{"formula": "Al6GaSb7", "sg": "R3m", "xc": "MACE-MPA-0+D3(BJ) (machine-learned potential)", "modulus of rigidity (Hill average) [GPa]": 25.61, "modulus of elasticity (Hill average) [GPa]": 67.37, "single-crystal elastic constant C11 [GPa]": 100.9, "single-crystal elastic constant C12 [GPa]": 43.87, "single-crystal elastic constant C13 [GPa]": 37.51, "single-crystal elastic constant C33 [GPa]": 107.1}
{"formula": "BrCuHLi", "sg": "R3m", "xc": "PET-MAD-S 1.6 (machine-learned potential)", "modulus of rigidity (Hill average) [GPa]": 12.03, "modulus of elasticity (Hill average) [GPa]": 32.00, "single-crystal elastic constant C11 [GPa]": 52.04, "single-crystal elastic constant C12 [GPa]": 21.74, "single-crystal elastic constant C13 [GPa]": 18.22, "single-crystal elastic constant C33 [GPa]": 62.53}
{"formula": "ordered Si0.5Ge0.5", "sg": "P-3m1", "xc": "LDA", "modulus of rigidity (Hill average) [GPa]": 55.44, "modulus of elasticity (Hill average) [GPa]": 135.8, "single-crystal elastic constant C11 [GPa]": 165.2, "single-crystal elastic constant C12 [GPa]": 47.74, "single-crystal elastic constant C13 [GPa]": 30.82, "single-crystal elastic constant C33 [GPa]": 190.2}
{"formula": "HfSiN2O", "sg": "Cc", "xc": "MACE-MPA-0 (machine-learned potential)", "modulus of rigidity (Hill average) [GPa]": 52.19, "modulus of elasticity (Hill average) [GPa]": 136.9, "ν_VRH": 0.311, "polycrystalline longitudinal sound velocity [km s⁻¹]": 5.899, "polycrystalline transverse sound velocity [km s⁻¹]": 3.088, "elastic-constant Debye temperature TD [K]": 415.1}
{"formula": "VMoCo2Si2", "sg": "P-4m2", "xc": "SevenNet-l3i5 (machine-learned potential)", "modulus of rigidity (Hill average) [GPa]": 47.63, "modulus of elasticity (Hill average) [GPa]": 132.0, "single-crystal elastic constant C11 [GPa]": 263.4, "single-crystal elastic constant C12 [GPa]": 152.7, "single-crystal elastic constant C13 [GPa]": 159.8, "single-crystal elastic constant C33 [GPa]": 257.6}
{"formula": "Mg2Pb", "sg": "Fm-3m", "lab value": "shear modulus = 28.3 GPa, Young's modulus = 68.2 GPa, C11 = 71.7 GPa, C12 = 22.1 GPa, C44 = 30.9 GPa, Poisson's ratio = 0.21", "xc": "AM05", "modulus of rigidity (Hill average) [GPa]": 24.38, "modulus of elasticity (Hill average) [GPa]": 61.10, "single-crystal elastic constant C11 [GPa]": 68.80, "single-crystal elastic constant C12 [GPa]": 27.45, "single-crystal elastic constant C44 [GPa]": 27.22, "ν_VRH": 0.253}
{"formula": "FeNi2Pt", "sg": "Pmmm", "xc": "PET-OMat-S (machine-learned potential)", "modulus of rigidity (Hill average) [GPa]": 79.99, "modulus of elasticity (Hill average) [GPa]": 210.1, "ν_VRH": 0.313, "polycrystalline longitudinal sound velocity [km s⁻¹]": 4.885, "polycrystalline transverse sound velocity [km s⁻¹]": 2.547, "elastic-constant Debye temperature TD [K]": 366.6}
{"formula": "La4MgOP4", "sg": "P-43m", "xc": "MACE-MPA-0 (machine-learned potential)", "modulus of rigidity (Hill average) [GPa]": 34.94, "modulus of elasticity (Hill average) [GPa]": 89.49, "single-crystal elastic constant C11 [GPa]": 90.50, "single-crystal elastic constant C12 [GPa]": 56.78, "single-crystal elastic constant C44 [GPa]": 56.65}
{"formula": "CaO6Zn5", "sg": "P31m", "xc": "MACE-MPA-0 (machine-learned potential)", "modulus of rigidity (Hill average) [GPa]": 32.10, "modulus of elasticity (Hill average) [GPa]": 88.10, "single-crystal elastic constant C11 [GPa]": 162.2, "single-crystal elastic constant C12 [GPa]": 99.83, "single-crystal elastic constant C13 [GPa]": 89.23, "single-crystal elastic constant C33 [GPa]": 155.2}
{"formula": "BaTiO3 (barium metatitanate)", "sg": "Pm-3m", "case": "in the BaTaO3 lattice", "lab value": "unstrained BaTiO3 (P4mm): shear modulus = 38 GPa (ceramic, 298 K, about 99% dense, ultrasonic), Poisson's ratio = 0.3 (ceramic, poled, 5.55 g/cm3); unstrained BaTiO3 (cubic, Pm-3m): Young's modulus = 120 GPa (ceramic, above Tc), C11 = 214 GPa, C12 = 140 GPa, C44 = 108 GPa (single crystal, paraelectric phase)", "xc": "PET-MAD-S 1.6 (machine-learned potential)", "modulus of rigidity (Hill average) [GPa]": 93.44, "modulus of elasticity (Hill average) [GPa]": 226.0, "single-crystal elastic constant C11 [GPa]": 226.4, "single-crystal elastic constant C12 [GPa]": 81.28, "single-crystal elastic constant C44 [GPa]": 110.7, "ν_VRH": 0.209}
{"formula": "W2RhCo5", "sg": "Amm2", "xc": "PET-OMat-S (machine-learned potential)", "modulus of rigidity (Hill average) [GPa]": 136.3, "modulus of elasticity (Hill average) [GPa]": 347.3}
{"formula": "Al3CoIrNi", "sg": "P3m1", "xc": "PET-OMat-S (machine-learned potential)", "modulus of rigidity (Hill average) [GPa]": 52.90, "modulus of elasticity (Hill average) [GPa]": 144.4, "single-crystal elastic constant C11 [GPa]": 299.6, "single-crystal elastic constant C12 [GPa]": 131.3, "single-crystal elastic constant C13 [GPa]": 99.68, "single-crystal elastic constant C33 [GPa]": 345.3}
{"formula": "WSSe", "sg": "P-3m1", "xc": "GFN1-xTB (tight binding)", "modulus of rigidity (Hill average) [GPa]": 38.43, "modulus of elasticity (Hill average) [GPa]": 94.73, "single-crystal elastic constant C11 [GPa]": 193.9, "single-crystal elastic constant C12 [GPa]": 29.71, "single-crystal elastic constant C13 [GPa]": 13.47}
{"formula": "GdPb2Pt2Y", "sg": "R3m", "xc": "PET-OMat-S (machine-learned potential)", "modulus of rigidity (Hill average) [GPa]": 14.35, "modulus of elasticity (Hill average) [GPa]": 40.60, "single-crystal elastic constant C11 [GPa]": 97.73, "single-crystal elastic constant C12 [GPa]": 68.72, "single-crystal elastic constant C13 [GPa]": 72.16, "single-crystal elastic constant C33 [GPa]": 93.78}
{"formula": "In2NP", "sg": "P-4m2", "xc": "r2SCAN", "modulus of rigidity (Hill average) [GPa]": 39.26, "modulus of elasticity (Hill average) [GPa]": 103.4, "single-crystal elastic constant C11 [GPa]": 162.9, "single-crystal elastic constant C12 [GPa]": 46.11, "single-crystal elastic constant C13 [GPa]": 76.61, "single-crystal elastic constant C33 [GPa]": 121.1}
{"formula": "ordered Sn0.5Ge0.5O2", "sg": "Cmmm", "xc": "MACE-MPA-0 (machine-learned potential)", "modulus of rigidity (Hill average) [GPa]": 103.2, "modulus of elasticity (Hill average) [GPa]": 262.2}
{"formula": "β-dicopper selenide", "xc": "r2SCAN", "modulus of rigidity (Hill average) [GPa]": 5.15, "modulus of elasticity (Hill average) [GPa]": 15.16, "single-crystal elastic constant C11 [GPa]": 97.66, "single-crystal elastic constant C12 [GPa]": 90.56, "single-crystal elastic constant C44 [GPa]": 6.60, "ν_VRH": 0.473}
{"formula": "Fe4Pd", "sg": "I4/mmm", "xc": "PET-OMat-S (machine-learned potential)", "modulus of rigidity (Hill average) [GPa]": 47.35, "modulus of elasticity (Hill average) [GPa]": 129.9}
{"formula": "ordered W0.5Mo0.5Al5", "sg": "P312", "xc": "PET-OMAD-S (machine-learned potential)", "modulus of rigidity (Hill average) [GPa]": 96.47, "modulus of elasticity (Hill average) [GPa]": 232.8, "single-crystal elastic constant C11 [GPa]": 245.4, "single-crystal elastic constant C12 [GPa]": 63.01, "single-crystal elastic constant C13 [GPa]": 74.41, "single-crystal elastic constant C33 [GPa]": 280.8}
{"formula": "BN (boron nitride)", "sg": "P-6m2", "lab value": "BN (cubic (c-BN), F-43m): shear modulus = 405 GPa; BN (hexagonal, P63/mmc): Young's modulus = 84 GPa (ceramic, hot-pressed, parallel direction)", "xc": "rev-vdW-DF2", "modulus of rigidity (Hill average) [GPa]": 96.30, "modulus of elasticity (Hill average) [GPa]": 235.0, "single-crystal elastic constant C11 [GPa]": 889.0, "single-crystal elastic constant C12 [GPa]": 201.1, "single-crystal elastic constant C13 [GPa]": -0.59}
{"formula": "ordered HgS0.6Se0.4", "sg": "R3m", "xc": "PET-MAD-S 1.6 (machine-learned potential)", "modulus of rigidity (Hill average) [GPa]": 13.18, "modulus of elasticity (Hill average) [GPa]": 36.36, "single-crystal elastic constant C11 [GPa]": 68.73, "single-crystal elastic constant C12 [GPa]": 44.24, "single-crystal elastic constant C13 [GPa]": 36.65, "single-crystal elastic constant C33 [GPa]": 80.45}
{"formula": "InGaN2", "sg": "R-3m", "xc": "PBE", "modulus of rigidity (Hill average) [GPa]": 54.97, "modulus of elasticity (Hill average) [GPa]": 149.6, "single-crystal elastic constant C11 [GPa]": 270.8, "single-crystal elastic constant C12 [GPa]": 179.9, "single-crystal elastic constant C13 [GPa]": 80.97}
{"formula": "ordered Mg0.75Zn0.25F2", "sg": "Pmmm", "xc": "SevenNet-l3i5+D3(BJ) (machine-learned potential)", "modulus of rigidity (Hill average) [GPa]": 45.74, "modulus of elasticity (Hill average) [GPa]": 118.2}
{"formula": "Ba2O6PbSn", "sg": "P4/mmm", "xc": "SevenNet-l3i5 (machine-learned potential)", "modulus of rigidity (Hill average) [GPa]": 71.57, "modulus of elasticity (Hill average) [GPa]": 178.0, "single-crystal elastic constant C11 [GPa]": 222.1, "single-crystal elastic constant C12 [GPa]": 62.66, "single-crystal elastic constant C13 [GPa]": 62.94, "single-crystal elastic constant C33 [GPa]": 220.4}
{"formula": "N2O3Si3", "sg": "Cmc21", "xc": "MACE-MPA-0 (machine-learned potential)", "modulus of rigidity (Hill average) [GPa]": 101.3, "modulus of elasticity (Hill average) [GPa]": 265.7, "ν_VRH": 0.311, "polycrystalline longitudinal sound velocity [km s⁻¹]": 10.22, "polycrystalline transverse sound velocity [km s⁻¹]": 5.354, "elastic-constant Debye temperature TD [K]": 844.5}
{"formula": "In6NP5", "sg": "P31m", "xc": "MACE-MPA-0 (machine-learned potential)", "modulus of rigidity (Hill average) [GPa]": 27.91, "modulus of elasticity (Hill average) [GPa]": 74.09, "single-crystal elastic constant C11 [GPa]": 112.5, "single-crystal elastic constant C12 [GPa]": 59.23, "single-crystal elastic constant C13 [GPa]": 44.40, "single-crystal elastic constant C33 [GPa]": 121.9}
{"formula": "AgLiPd2", "sg": "Fm-3m", "xc": "PET-OMat-S (machine-learned potential)", "modulus of rigidity (Hill average) [GPa]": 14.52, "modulus of elasticity (Hill average) [GPa]": 41.48, "single-crystal elastic constant C11 [GPa]": 97.98, "single-crystal elastic constant C12 [GPa]": 95.28, "single-crystal elastic constant C44 [GPa]": 42.14, "ν_VRH": 0.428}
{"formula": "cubic caesium lead bromide", "sg": "Pm-3m", "lab value": "C44 = 2.45 GPa (at 420 K, by inelastic neutron scattering, on a single crystal); CsPbBr3 (Pnma): Young's modulus = 15.8 GPa", "xc": "vdW-DF2", "modulus of rigidity (Hill average) [GPa]": 8.39, "modulus of elasticity (Hill average) [GPa]": 22.20, "single-crystal elastic constant C11 [GPa]": 48.02, "single-crystal elastic constant C12 [GPa]": 7.45, "single-crystal elastic constant C44 [GPa]": 4.19}
{"formula": "HfLa2O6Pb", "sg": "R-3", "xc": "SevenNet-l3i5 (machine-learned potential)", "modulus of rigidity (Hill average) [GPa]": 40.90, "modulus of elasticity (Hill average) [GPa]": 107.2, "single-crystal elastic constant C11 [GPa]": 183.5, "single-crystal elastic constant C12 [GPa]": 100.1, "single-crystal elastic constant C13 [GPa]": 46.51, "single-crystal elastic constant C33 [GPa]": 127.8}
{"formula": "GaIn2O6Y", "sg": "R3", "xc": "PET-MAD-S 1.6 (machine-learned potential)", "modulus of rigidity (Hill average) [GPa]": 67.38, "modulus of elasticity (Hill average) [GPa]": 178.2, "single-crystal elastic constant C11 [GPa]": 295.0, "single-crystal elastic constant C12 [GPa]": 155.2, "single-crystal elastic constant C13 [GPa]": 104.8, "single-crystal elastic constant C33 [GPa]": 218.2}
{"formula": "ordered Hf0.5Ti0.5N", "sg": "P4/mmm", "xc": "MACE-MPA-0 (machine-learned potential)", "modulus of rigidity (Hill average) [GPa]": 137.3, "modulus of elasticity (Hill average) [GPa]": 351.7, "single-crystal elastic constant C11 [GPa]": 453.0, "single-crystal elastic constant C12 [GPa]": 208.3, "single-crystal elastic constant C13 [GPa]": 141.6, "single-crystal elastic constant C33 [GPa]": 518.0}
{"formula": "C5Si9", "sg": "R3m", "xc": "MACE-MPA-0 (machine-learned potential)", "modulus of rigidity (Hill average) [GPa]": 68.46, "modulus of elasticity (Hill average) [GPa]": 177.5, "single-crystal elastic constant C11 [GPa]": 241.6, "single-crystal elastic constant C12 [GPa]": 70.72, "single-crystal elastic constant C13 [GPa]": 108.7, "single-crystal elastic constant C33 [GPa]": 253.3}